DFT results

| Compound | Symmetry | System | Method | Volume [Å³ per atom] | experimental value |
|---|---|---|---|---|---|
| Pb(OH)4 | #4 | spin-paired calculation | r²SCAN+rVV10 | 9.1 | - |
| manganese iron indium hydride (MnFe6InH2) | #225 | - | r2SCAN | 10.7 | - |
| CaEu4F10 | Immm | - | r2SCAN | 15.7 | - |
| strontium manganese zinc phosphide (Sr3Mn2ZnP4) | #156 | - | r²SCAN+rVV10 | 23.8 | - |
| copper germanium selenide | #5 | - | PBE | 22.7 | Cu2GeSe3 (Cc): volume = 21.48 Å³/atom (293 K, diffraction) |
| elpasolite Rb2NaYbF6 | - | - | HSE06 | 17.5 | - |
| Rb2GeBr6 | #186 | - | r²SCAN+rVV10 | 31.2 | - |
| Ni5SnSi4 | Cmc21 | - | r2SCAN | 13.0 | - |
| Sr2CuNiO4 | P42/mcm | - | r2SCAN | 13.2 | - |
| Fr2MnTeO6 | #164 | - | r²SCAN+U | 19.6 | - |
| HfO2 | P21212 | - | r2SCAN | 10.9 | HfO2 (P21/c): volume = 11.53 Å³/atom (diffraction) |
| lutetium oxyiodide | #166 | - | r²SCANh | 23.1 | LuOI (P4/nmm): volume = 22.80 Å³/atom (293 K, diffraction) |